Compound, Symmetry, Case, Theory, Remark, Highest phonon wavenumber at q = 0 (without LO–TO splitting) [cm^-1], observed
Sr5Cd4Al, P4/mmm, -, GGA-PBEsol, without LO-TO splitting, 191, -
Sc4BN5, C2/m, -, PET-MAD-S 1.6 (machine-learned potential), without LO-TO splitting, 686, -
rhombohedral KNbO3, R3m, -, GGA-PBE, without LO-TO splitting, 586, highest zone-centre phonon = 600 cm⁻¹ (A1(TO) frequency)
GaS, -, "sheet, +3% biaxial strain in its plane", GGA-PBE, without LO-TO splitting, 330, -
ordered Al0.5Ga0.5N, P3m1, -1% biaxial strain in the (11-20) plane, r2SCAN+rVV10, without LO-TO splitting, 738, -
P, -, "sheet, +1.6% biaxial strain in its plane", MS2, without LO-TO splitting, 484, -
SnSi5, P3m1, -, PET-MAD-S 1.6 (machine-learned potential), without LO-TO splitting, 495, -
Sc2InN3, I4/mmm, -, GGA-PBEsol, without LO-TO splitting, 575, -
Li2SrGa2, I4/mmm, +3% biaxial strain in the (001) plane, GGA-PBE, without LO-TO splitting, 322, -
Sr2ZrRuO6, P4/mmm, -, SevenNet-0 (machine-learned potential), without LO-TO splitting, 687, -
xenotime YPO4, I41/amd, -, GGA-PBEsol, without LO-TO splitting, 1037, highest zone-centre phonon = 1058 cm⁻¹ (Raman)
SrNbO3, Pm-3m, on the lattice of SrTiO3, GGA-PBEsol, without LO-TO splitting, 773, -
orthorhombic BaF2, Pnma, -, GGA-PBE, without LO-TO splitting, 320, "BaF2 (fluorite, Fm-3m): highest zone-centre phonon = 240.9 cm⁻¹ (single crystal, 300 K, Raman spectroscopy)"
zinc-blende gallium arsenide, F-43m, -, GGA-PBEsol, without LO-TO splitting, 263, highest zone-centre phonon = 268.2 cm⁻¹ (far-infrared ellipsometry)
ordered Cd0.5Zn0.5O, R3m, -0.5% biaxial strain in the (11-20) plane, SevenNet-l3i5+D3(BJ) (machine-learned potential), without LO-TO splitting, 541, -
AlBN2, P-6m2, -, PBE+D3(BJ), without LO-TO splitting, 1232, -
GaScO3, P3m1, -, PBE+D3(BJ), without LO-TO splitting, 709, -
PtNi3Ge4, Pm, -, SevenNet-l3i5 (machine-learned potential), without LO-TO splitting, 256, -
Y2ScInN4, P2/m, -, r²SCAN, without LO-TO splitting, 585, -
ordered PbZr0.5Ti0.5O3, Imm2, -, SevenNet-l3i5+D3(BJ) (machine-learned potential), without LO-TO splitting, 794, -
KNaAgI3, Pmm2, -, GGA-PBEsol, without LO-TO splitting, 192, -
ordered Mg0.75Zn0.25S, Pm-3m, "-2.25% biaxial strain in the (001) plane, other dimensions held", GGA-PBEsol, without LO-TO splitting, 363, -
ordered Hf0.6Ti0.4N, Immm, -, PET-OMat-S (machine-learned potential), without LO-TO splitting, 551, -
TiC2O6, C222, -, GGA-PBE, without LO-TO splitting, 1196, -
rock-salt gallium nitride, -, -4.5% biaxial strain in the (001) plane, SevenNet-0+D3(BJ) (machine-learned potential), without LO-TO splitting, 432, unstrained GaN (F-43m): highest zone-centre phonon = 552 cm⁻¹
Li2AgSn, Fm-3m, -, GGA-PBEsol, without LO-TO splitting, 356, -
lead iron tantalate (Pb2FeTaO6), P4/mmm, -, MACE-MPA-0 (machine-learned potential), not the ground state; without LO-TO splitting, 671, -
HfVO4, R-3m, -, SevenNet-0 (machine-learned potential), without LO-TO splitting, 606, -
Nb4VN5, R-3m, -, PET-OMat-S (machine-learned potential), without LO-TO splitting, 522, -
ZrVSi2, Pmc21, -, PET-MAD-S 1.6 (machine-learned potential), without LO-TO splitting, 468, -
ordered Si0.5Sn0.5, R-3m, +1% biaxial strain in the (11-20) plane, PET-OMat-S (machine-learned potential), without LO-TO splitting, 424, -
Pt8In2Se, P4/mmm, -, PET-OMat-S (machine-learned potential), without LO-TO splitting, 172, -